First-principles data

BeCeB (P-62m, #189) | r2SCAN | average volume per atom: 14.8 A^3/atom
Au5Sn (R32) | r2SCAN | average volume per atom: 18.4 A^3/atom; vs measured: volume 17.88 Å³/atom (diffraction)
ThBi12O20 (I23, #197) | r2SCAN | average volume per atom: 16.5 A^3/atom
alpha-MoSi2 (I4/mmm, #139) | r2SCAN+rVV10 | average volume per atom: 13.3 A^3/atom; vs measured: volume 13.42 Å³/atom (diffraction)
BeP2N4 (I-4) | HSE06 | average volume per atom: 9.1 A^3/atom
Pt3SrSb (I4mm, #107) | r2SCAN | average volume per atom: 21.1 A^3/atom
Mo2PbO6 (P4/mmm, #123) | r2SCAN | average volume per atom: 13.1 A^3/atom
K2CaI2F2 (I4/mmm) | optB86b-vdW | average volume per atom: 27.1 A^3/atom
GaCuSeS (I212121, #24) | r2SCAN | average volume per atom: 20.1 A^3/atom
TcMg2LiN4 (Pna21, #33) | r2SCAN | average volume per atom: 12.4 A^3/atom
ThLaSb2 (R-3m, #166) | r2SCAN+rVV10 | average volume per atom: 33.3 A^3/atom
Ra2PbO4 (I4/mmm) | HSE06 | average volume per atom: 18.5 A^3/atom
SrZn2Ge2 (I4/mmm) | r2SCAN | average volume per atom: 20.5 A^3/atom
MoTiN (P4/nmm, #129) | r2SCAN | average volume per atom: 11.8 A^3/atom
W2Ba3O9 (Cm, #8) | r2SCAN | average volume per atom: 14.3 A^3/atom; vs measured: W2Ba3O9 (R-3c): volume 14.80 Å³/atom (diffraction)
Ga2Br3Cl (Cm, #8) | r2SCAN+D4 | average volume per atom: 30.8 A^3/atom
Pd4BaP4 (I4/m, #87) | r2SCAN | average volume per atom: 20.2 A^3/atom
chalcopyrite GaAgTe2 | r2SCAN+rVV10 | average volume per atom: 30.1 A^3/atom; vs measured: volume 29.51 Å³/atom (diffraction)
YLa6I (P-6m2, #187) | r2SCAN+rVV10 | average volume per atom: 36.6 A^3/atom
NOF6B (Cm, #8) | optB86b-vdW | average volume per atom: 12.9 A^3/atom
CrAuO2 (P63/mmc, #194) | r2SCAN+U+rVV10 | average volume per atom: 11.9 A^3/atom
SnHg2Cl6 (C2/m, #12) | r2SCAN | average volume per atom: 30.5 A^3/atom
AlCuO2 (R-3m, #166) | r2SCAN | average volume per atom: 9.2 A^3/atom; vs measured: volume 10.04 Å³/atom (diffraction)
Ca3Se2O6Cl2 (C2/m, #12) | r2SCAN | average volume per atom: 18.4 A^3/atom
NbSeS (P-3m1, #164) | r2SCAN+rVV10 | average volume per atom: 21.0 A^3/atom
TiLiON (Pbcm, #57), non-spin-polarized | r2SCAN | average volume per atom: 10.8 A^3/atom
HfMnAg2S4 (Pm, #6) | r2SCAN+rVV10 | average volume per atom: 20.3 A^3/atom
CsKHfO3 (I4mm) | r2SCAN | average volume per atom: 19.0 A^3/atom
PtBa (P63/mmc, #194) | r2SCAN | average volume per atom: 30.5 A^3/atom; vs measured: volume 30.01 Å³/atom (293 K, diffraction)
PtSr2 (Pnma, #62) | LDA | average volume per atom: 32.4 A^3/atom
PbCaTeO6 (P312, #149) | HSE06 | average volume per atom: 14.0 A^3/atom
AuKCl3 (C2/m, #12) | r2SCAN+rVV10 | average volume per atom: 27.2 A^3/atom